When ordered SnSe1.25S0.75 (Cm, #8) (+1% (010) biaxial strain) is calculated with LDA, the calculated lowest direct band-gap energy E_dir is 0.237 eV. We ran GW (G0W0 from PBEsol) on boron nitride (P-6m2, #187) (-1% (0001) biaxial strain) and found that its calculated lowest direct band-gap energy E_dir is 6.237 eV. Experimentally, BN (hexagonal (layered), P63/mmc) has a smallest direct gap of 6.42 eV (film, 300 K, photocurrent excitation spectroscopy). We ran HSE06 on Cu2ClBr (P3m1) and found that its calculated lowest direct band-gap energy E_dir is 2.301 eV. When ordered Cd0.25Hg0.25Zn0.5S (P3m1, #156) (+2% (10-10) biaxial strain) is calculated with HSE06@PBE, the calculated lowest direct band-gap energy E_dir is 1.617 eV.